Calculated properties

With GGA-PBEsol, we obtain for MnMoP2 (space group P63/mmc) an elastic stiffness c33 of 391.2 GPa, an elastic stiffness c44 of 198.1 GPa, a highest spin magnetic moment among all atomic sites of 1.500 μ_B, a Poisson's ratio from the Hill-averaged bulk and shear moduli of 0.236, a longitudinal sound velocity v_l (polycrystalline) of 7.510 km/s and an aggregate shear-wave velocity V_S of 4.415 km/s.

Calculations on C56H62Si2 (space group P-1) with PET-OMat-S+D3(BJ) (machine-learned potential) (remark: doubtful: the cell isn't fully relaxed) yield a ΔE_f of -0.09 eV/atom.

With r²SCAN, we obtain for Ag3P11 (space group Cm) (+2% biaxial strain in the (100) plane) an atomic volume of 21.1 Å³ per atom. When unstrained Ag3P11 (Cm) is measured, the volume is 20.31 Å³/atom (diffraction).

Calculations on SrPtPb intermetallic (space group P63/mmc) with HSE (remark: doubtful: it includes the strain energy of another functional's geometry) yield a relative energy vs. the P213 polymorph of -3.48 meV atom⁻¹.

With r2SCAN+SOC, we obtain for FeMn2Ni (space group P2/m) (on the lattice of FePd2Ni) a calculated energy band gap of 0.00 eV.

Calculations on C6H6BFO2 (space group P21/c) with HSE06+D3 (remark: doubtful: two programs disagree under rVV10) yield a directional harmonic mean hole mass ⟨1/m_h*⟩⁻¹ of 3.419 m0.

With N12, we obtain for Ca2ZnSb2 (calcium zinc antimonide) (space group C2/m) a calculated energy band gap of 0.00 eV.

Calculations on CdZrO3 (cadmium zirconium oxide) (space group Pnma) with GGA-PBEsol (remark: doubtful) yield a directional harmonic mean hole mass ⟨1/m_h*⟩⁻¹ of 4.284 m0.

With GW (G0W0 from PBEsol), we obtain for CsCl-type CoSi (space group Pm-3m) (+1.6% uniaxial strain along [001]) a DOS within ~0.2 eV of E_F of 0.760 states/eV per atom and a degree of spin polarisation around E_F of -53.40 %.

With MN12-SX, we obtain for PdGeS2Se (space group C2/m) (+1.5% biaxial strain in the (010) plane) a calculated energy band gap of 2.05 eV.

With HSE, we obtain for ZnAg2GeSe3Te (space group Cm) a calculated minimum vertical band gap of 0.551 eV.

With HISS, we obtain for Cu3Se2 (copper selenide) (space group R32) an atomic volume of 17.0 Å³ per atom. In experiments on Cu3Se2 (P-421m), the volume is 17.56 Å³/atom (diffraction).

Calculations on C5H5FBrN (space group P21/m) (at 3 GPa) with HSE06+BSE yield an E_B of the lowest-lying direct exciton of 0.781 eV, a lowest dipole-allowed exciton energy of 2.758 eV and an index of refraction at 589 nm (excitons included) of 2.103.

Calculations on TiBr2I2 (space group Cmmm) with r2SCAN+D3(BJ) yield an atomic volume of 32.3 Å³ per atom.

Calculations on TiNbN2 (titanium niobium nitride) (space group R-3m) (on the lattice of TiVN2) with SCAN yield a DOS within ~0.2 eV of E_F of 0.354 states/eV per atom and an average v_F of 8.113 10⁵ m/s.

Calculations on C2H12Ga2N2 (space group P21/c) with HSE06+D3 yield an atomic volume of 9.7 Å³ per atom.

With SG4, we obtain for Hf2Ti4AuSb (hafnium titanium gold antimonide) (space group Pm) a DOS within ~0.2 eV of E_F of 0.748 states/eV per atom.

Calculations on orthorhombic BeSiN2 (space group Pna21) (-0.5% biaxial strain in the (010) plane) with GGA-PBEsol yield a m_e* of 0.47 m0.

Calculations on Ti3Nb3Pb2 intermetallic (space group R32) with DFT-LDA yield a magnetic moment per atom of 0.00 μB per atom.

Calculations on Bi2Sc6SbTe3 (space group C2/m) (-3% biaxial strain in the (001) plane) with PET-MAD-S 1.6 (machine-learned potential) yield an atomic volume of 25.3 Å³ per atom.

With MS-PBEl, we obtain for NaCl-type HgO (started as rocksalt) a DOS within ~0.2 eV of E_F of 0.400 states/eV per atom and an average v_F of 3.103 10⁵ m/s.

With GGA-PBEsol, we obtain for Co4Ag3Al (space group Cm) a DOS within ~0.2 eV of E_F of 0.973 states/eV per atom, a degree of spin polarisation around E_F of -62.62 % and a highest spin magnetic moment among all atomic sites of 1.615 μ_B.

Calculations on davemaoite (CaSiO3) (space group Pm-3m) (-0.75% biaxial strain in the (001) plane) with GGA-PBEsol yield a m_e* of 0.40 m0.

With HSE, we obtain for V3Pt5 intermetallic (space group P4/mmm) a calculated energy band gap of 0.00 eV.

Calculations on Co4CuSe8 (cobalt copper selenide) (space group F-43m) with GGA-PBEsol yield an atomic volume of 17.9 Å³ per atom.

With DFT-LDA, we obtain for Co2Ag3Al3 intermetallic (space group P4/mmm) a magnetic moment per atom of 0.07 μB per atom.

Calculations on Rb4IrO4 (rubidium iridium oxide) (space group C2/m) with MACE-MPA-0+D3(BJ) (machine-learned potential) yield a compression modulus of 32 GPa.

Calculations on LaLiCdAs2 (lanthanum lithium cadmium arsenide) (space group P3m1) (+1.5% biaxial strain in the (0001) plane) with HSE yield a m_e* of 0.56 m0.

Calculations on AlGaS3 (aluminum gallium sulfide) (space group Pmm2) (on the lattice of AlGaSe3) with HSE yield a calculated minimum vertical band gap of 2.594 eV and a directional harmonic mean hole mass ⟨1/m_h*⟩⁻¹ of 1.279 m0.

With HSE, we obtain for SrPb2Te3 (strontium lead telluride) (space group Immm) (on the lattice of SrSn2Te3) a calculated minimum vertical band gap of 1.764 eV.

Calculations on ordered Cs0.4Na0.2Li0.4Br (space group P1) (+3% uniaxial strain along [100]) with TASK yield a m_e* of 0.43 m0.

Calculations on an isolated sheet of ordered Hf0.5Zr0.5STe (+0.5% uniaxial strain in its plane, at right angles to a shortest lattice vector) with CHGNet 0.3.0 (machine-learned potential) (remark: without LO-TO splitting) yield a highest Γ-point phonon frequency of 243 1/cm.